1. Y2CrNiSi2C (Cm): HSE06 theoretical bandgap energy 0.00 eV
2. (H3O)2UF6 (C2/m): HSE06 theoretical bandgap energy 3.70 eV
3. Ag₂La₂O₅ (No. 12): HSE06 theoretical bandgap energy 0.00 eV
4. Ba6N3Br2Cl (C2/m): r2SCAN+rVV10 theoretical bandgap energy 1.20 eV
5. CaCoN (P42/mmc): HSE06 theoretical bandgap energy 0.74 eV
6. RuTl₂Cl₂F₄ (No. 2): HSE06 theoretical bandgap energy 1.77 eV
7. USbSe4 (C2/m): r2SCAN+rVV10 theoretical bandgap energy 0.54 eV
8. SnCdCaF₆ (No. 149): HSE06 theoretical bandgap energy 4.39 eV
9. Sn₂Mg (No. 166): r2SCAN theoretical bandgap energy 0.00 eV
10. C₁₂H₁₆MoO₆S₄ (No. 2): r2SCAN+rVV10 theoretical bandgap energy 2.62 eV
11. Sn₂Cd₂SbP₃ (No. 5): GW (G0W0@r2SCAN) theoretical bandgap energy 0.75 eV
12. NpCrMn₂O₈ (No. 35): HSE06 theoretical bandgap energy 1.94 eV
13. ordered Ba₀.₅Ca₀.₅Ga₂ (No. 44): r2SCAN theoretical bandgap energy 0.00 eV
14. Bi3SbO7 (C2221): HSE06 theoretical bandgap energy 3.09 eV [measured: Bi3SbO7 (P-1): band gap 2.71 eV (powder, UV-vis diffuse reflectance)]
15. K₂Fe(TeO₄)₂·2H₂O (No. 2): HSE06 theoretical bandgap energy 1.66 eV
16. CeCaKBr₆ (No. 163): HSE06 theoretical bandgap energy 4.83 eV
17. MgYCa (No. 107): r2SCAN theoretical bandgap energy 0.00 eV
18. Ti₆OS₂ (No. 12): HSE06 theoretical bandgap energy 0.00 eV
19. Rb₂SHI (No. 11): HSE06 theoretical bandgap energy 4.53 eV
20. FeTlBr₂F (No. 123): HSE06 theoretical bandgap energy 2.29 eV
21. Ti₅Y (No. 189): r2SCAN theoretical bandgap energy 0.00 eV
22. RbCdAs (P63/mmc): HSE06 theoretical bandgap energy 0.48 eV
23. Hf3TaSb (C2/m): r2SCAN theoretical bandgap energy 0.00 eV
24. Zn₉Ir₄Zr₁₁ (No. 65): r2SCAN theoretical bandgap energy 0.00 eV